Simulation summary

HfZrRuN3 (space group P3m1, No. 156) by r2SCAN => formation enthalpy -1.19 eV per atom
MgCuPdZn (space group F-43m, No. 216) by rSCAN => cell volume per atom 14.3 A^3/atom
InGaSSe2 (space group Cc) by r2SCAN => formation enthalpy -0.70 eV per atom
Cu2AuZn3 (space group P4/mmm, No. 123) by PET-OMAD-S (machine-learned potential) (remark: doubtful: it relaxed to a cell whose proportions differ from the given one's by over 8%) => second-order elastic constant C11 125.5 GPa, second-order elastic constant C12 127.5 GPa, second-order elastic constant C13 119.4 GPa, second-order elastic constant C33 147.4 GPa, second-order elastic constant C44 74.05 GPa
SnS2 (space group P21, No. 4) by PBEsol (remark: without LO-TO splitting) => maximum zone-center phonon frequency (no LO-TO splitting) 380 1/cm; vs measured: SnS2 (P-3m1): highest zone-centre phonon 339 cm⁻¹ (single crystal, room-temperature far-infrared reflectivity)
In4NPAs2 (space group P3m1, No. 156), (10-10) plane strained biaxially by +3% by SevenNet-0 (machine-learned potential) => cell volume per atom 25.8 A^3/atom
NaRhSSe (space group R3m, No. 160) by N12 => orientationally averaged effective hole mass (harmonic average) 1.622 m0
Ba2Sr2As2O (space group I4/mmm, No. 139) by AK13 => mean clamped-ion dielectric constant 6.338, direction-averaged n(0) 2.518
wurtzite GaAs by LDA => theoretical bandgap energy 0.24 eV; vs measured: GaAs (sphalerite, F-43m): band gap 1.43 eV (at Γ)
Ga5N3P2 (space group R3m, No. 160) by HISS => near-Fermi-level density of states (DOS, window half-width ≈ 0.2 eV) 0.017 states/eV per atom
CaY3 (space group P4/mmm, No. 123) by HSE06 (remark: doubtful: it includes the strain energy of another functional's geometry) => energy relative to the P-6m2 phase 47.59 meV atom⁻¹
AgBS2 (space group P21) by LDA => cell volume per atom 17.0 A^3/atom
TaNbGe (space group Fmmm, No. 69) by PBEsol => e-ph coupling constant 0.617, average distance an electron travels between collisions at 300 K 3.258 nm
Cs5F4Br (space group C2/m, No. 12) by PBEsol => cell volume per atom 31.1 A^3/atom
MnWB4 (space group Immm, No. 71) by PBEsol+SOC => near-Fermi-level density of states (DOS, window half-width ≈ 0.2 eV) 0.491 states/eV per atom, highest spin magnetic moment among all atomic sites 2.570 μ_B, maximum on-site orbital magnetic moment (absolute value) 0.019 μ_B
MgTaIrZn (space group F-43m, No. 216) by HSE06 => electron band mass 0.47 m0
CdZn3Te3Se (space group Pmm2, No. 25) by MN15 => theoretical bandgap energy 2.59 eV
Ga2Al2N3As (space group P3m1, No. 156), at 20 gigapascals by HSE06 => near-Fermi-level density of states (DOS, window half-width ≈ 0.2 eV) 0.086 states/eV per atom
VAs (space group I41md, No. 109) by WC => theoretical bandgap energy 0.00 eV; vs measured: VAs (Pnma): band gap 0 eV (metallic, no gap)
CdHg3S3Se (space group R3m, No. 160) by Stillinger-Weber (force field) => cell volume per atom 25.8 A^3/atom
ordered Si0.5Sn0.5 (space group R-3m, No. 166), -1% axial strain in the [0001] direction by r2SCAN => near-Fermi-level density of states (DOS, window half-width ≈ 0.2 eV) 0.178 states/eV per atom
AuVS2 (space group R-3m, No. 166) by HSE06 => cell volume per atom 16.8 A^3/atom; vs measured: AuVS2 (P63/mmc): volume 16.49 Å³/atom (diffraction)
HfNb2C2 (space group C2/m) by PET-OMAD-S (machine-learned potential) => cell volume per atom 13.6 A^3/atom
TiMnRhGe (space group F-43m), -0.8% biaxial strain in the (001) plane by r2SCAN => E_strain 2.179 meV atom⁻¹, average in-plane stress (tensile positive) -3.355 GPa